Calculated properties

PdNb2Se6 in C2/m by r2SCAN+D3(BJ) → cell parameter a 12.54 Å, unit-cell parameter b 3.381 Å, length of lattice vector c 10.44 Å, mass density 6.414 g/cm³, average nearest-neighbor distance 2.526 Å, β (conventional cell) 116.3 degrees
MnCu<sub>2</sub>Ga in P4/mmm by DFT (PBEsol) → cell parameter a 3.598 Å, length of lattice vector c 3.770 Å, mass density 8.567 g/cm³, average nearest-neighbor distance 2.544 Å
AlN in F-43m by HSE06 hybrid DFT → cell parameter a 4.364 Å, mass density 3.275 g/cm³, average nearest-neighbor distance 1.890 Å, minimum first-shell coordination distance d<sub>min</sub> of N 1.890 Å, longest center-to-vertex distance in the N coordination polyhedron 1.890 Å [observed: a = 4.37 Å (zincblende); AlN (wurtzite, P63mc): density = 3.26 g/cm³ (300 K)]
C<sub>2</sub>N<sub>2</sub>O<sub>6</sub>S<sub>2</sub> in C2/c, at 1.5 gigapascals by r2SCAN+D3(BJ) → cell parameter a 6.594 Å, unit-cell parameter b 7.651 Å, length of lattice vector c 11.30 Å, mass density 2.483 g/cm³, average nearest-neighbor distance 1.350 Å, minimum first-shell coordination distance d<sub>min</sub> of C 1.279 Å
MgHg<sub>2</sub>Zn<sub>2</sub>Te<sub>5</sub> in R3m by r2SCAN meta-GGA → cell parameter a 4.505 Å, length of lattice vector c 110.4 Å, mass density 6.134 g/cm³, average nearest-neighbor distance 2.722 Å
Sr2MnGe2OS6 in P-421m, no spin by r2SCAN meta-GGA → cell parameter a 9.391 Å, length of lattice vector c 6.144 Å, mass density 3.578 g/cm³, average nearest-neighbor distance 2.207 Å [observed: Sr2MnGe2OS6 (tetragonal, P-421m): a = 9.51 Å, density = 3.45 g/cm³ (X-ray density)]
Sb<sub>2</sub>O<sub>3</sub> in C2/m by r2SCAN+D3(BJ) (remark: doubtful: two programs disagree under rev-vdW-DF2) → cell parameter a 9.635 Å, length of lattice vector c 6.601 Å
RuCo2CuAl4 in R-3m by r2SCAN meta-GGA → cell parameter a 4.103 Å, length of lattice vector c 20.09 Å, mass density 6.638 g/cm³, average nearest-neighbor distance 2.503 Å
CdIn4P4S in R3m, +1% biaxial strain in the (0001) plane by HSE06 hybrid DFT → cell parameter a 4.210 Å, length of lattice vector c 50.84 Å, mass density 4.645 g/cm³, average nearest-neighbor distance 2.542 Å, minimum first-shell coordination distance d<sub>min</sub> of In 2.502 Å, longest center-to-vertex distance in the In coordination polyhedron 2.577 Å
C<sub>16</sub>H<sub>8</sub>Br<sub>8</sub>GaS<sub>4</sub>Se<sub>8</sub> in C2/c, -1% [001] uniaxial strain by r2SCAN+D3(BJ) → cell parameter a 38.42 Å, unit-cell parameter b 7.160 Å, length of lattice vector c 12.91 Å, mass density 3.303 g/cm³, average nearest-neighbor distance 1.565 Å, minimum first-shell coordination distance d<sub>min</sub> of C 1.089 Å [observed: C16H8Br8GaS4Se8 (C2/c): a = 38.506, b = 7.214, c = 13.084 Å (293 K, X-ray diffraction, on the paper's own axes)]
TiMo<sub>3</sub>SSe<sub>7</sub> in Pm by r2SCAN+D3(BJ) → cell parameter a 5.788 Å, unit-cell parameter b 3.316 Å, length of lattice vector c 12.78 Å, mass density 6.231 g/cm³, average nearest-neighbor distance 2.499 Å, β (conventional cell) 90.13 degrees
C<sub>4</sub>S<sub>6</sub> in P2<sub>1</sub>/c by r2SCAN+D3(BJ) → cell parameter a 7.546 Å, unit-cell parameter b 10.44 Å, length of lattice vector c 9.893 Å, mass density 2.138 g/cm³, average nearest-neighbor distance 1.603 Å, β (conventional cell) 106.5 degrees
YSeCl in Pmmn by r2SCAN+D3(BJ) → cell parameter a 4.041 Å, unit-cell parameter b 5.607 Å, length of lattice vector c 7.551 Å, mass density 3.947 g/cm³, average nearest-neighbor distance 2.714 Å
Ba<sub>2</sub>CdN<sub>2</sub> in I4/mmm, +0.5% [110] uniaxial strain by r2SCAN meta-GGA → cell parameter a 4.190 Å, length of lattice vector c 13.78 Å, mass density 5.700 g/cm³, average nearest-neighbor distance 2.276 Å, minimum first-shell coordination distance d<sub>min</sub> of Ba 2.605 Å, longest center-to-vertex distance in the Ba coordination polyhedron 2.605 Å
Ti<sub>3</sub>Ta<sub>2</sub>NbGe<sub>4</sub> in Amm2, under biaxial strain of -1% in the (001) plane by r2SCAN meta-GGA → cell parameter a 3.462 Å, unit-cell parameter b 9.490 Å, length of lattice vector c 9.722 Å, mass density 9.243 g/cm³, average nearest-neighbor distance 2.566 Å, minimum first-shell coordination distance d<sub>min</sub> of Nb 2.622 Å
PtNb<sub>2</sub>S<sub>6</sub> in C2/m, at 1.5 gigapascals by r2SCAN+D3(BJ) → cell parameter a 11.56 Å, unit-cell parameter b 3.256 Å, length of lattice vector c 9.791 Å, mass density 5.694 g/cm³, average nearest-neighbor distance 2.391 Å, minimum first-shell coordination distance d<sub>min</sub> of Pt 2.320 Å
Co2CuPtNi2Si6 in Pm by r2SCAN meta-GGA → cell parameter a 6.534 Å, unit-cell parameter b 3.744 Å, length of lattice vector c 6.845 Å, mass density 6.941 g/cm³, average nearest-neighbor distance 2.295 Å, β (conventional cell) 108.9 degrees
Sc3InO in Pm-3m, +1% uniaxial strain along [111] by r2SCAN meta-GGA → cell parameter a 4.452 Å, mass density 5.001 g/cm³, average nearest-neighbor distance 2.408 Å, minimum first-shell coordination distance d<sub>min</sub> of O 2.226 Å, longest center-to-vertex distance in the O coordination polyhedron 2.226 Å, average Poisson strain -0.221 %
CrAu<sub>3</sub> in Pm-3m by DFT (PBEsol) → cell parameter a 4.041 Å, mass density 16.17 g/cm³, average nearest-neighbor distance 2.858 Å, minimum first-shell coordination distance d<sub>min</sub> of Cr 2.858 Å, longest center-to-vertex distance in the Cr coordination polyhedron 2.858 Å
Ga<sub>3</sub>AlP<sub>2</sub>SbAs in P1, at 4 gigapascals by HSE06 hybrid DFT → cell parameter a 7.591 Å, unit-cell parameter b 7.603 Å, length of lattice vector c 7.900 Å, mass density 4.687 g/cm³, average nearest-neighbor distance 2.375 Å, minimum first-shell coordination distance d<sub>min</sub> of P 2.324 Å
Co<sub>2</sub>CuAl<sub>4</sub> in C2/m by r2SCAN meta-GGA → cell parameter a 10.31 Å, unit-cell parameter b 2.752 Å, length of lattice vector c 6.655 Å, mass density 5.089 g/cm³, average nearest-neighbor distance 2.436 Å, β (conventional cell) 91.91 degrees
C<sub>4</sub>F<sub>12</sub>O<sub>5</sub>Sb<sub>2</sub> in C2/c, at 1 gigapascals by r2SCAN+D3(BJ) → cell parameter a 12.17 Å, unit-cell parameter b 13.31 Å, length of lattice vector c 8.798 Å, mass density 3.347 g/cm³, average nearest-neighbor distance 1.519 Å, minimum first-shell coordination distance d<sub>min</sub> of C 1.252 Å
Rb<sub>2</sub>MnBr<sub>4</sub> in I4/mmm by HSE06 hybrid DFT (remark: not the ground state) → cell parameter a 5.398 Å, length of lattice vector c 17.05 Å, mass density 3.646 g/cm³, average nearest-neighbor distance 2.906 Å
CdH<sub>12</sub>TeO<sub>9</sub> in R3, at 4.5 gigapascals by HSE06 hybrid DFT → cell parameter a 9.027 Å, length of lattice vector c 8.506 Å, mass density 3.287 g/cm³, average nearest-neighbor distance 1.159 Å, minimum first-shell coordination distance d<sub>min</sub> of Cd 2.263 Å, longest center-to-vertex distance in the Cd coordination polyhedron 2.288 Å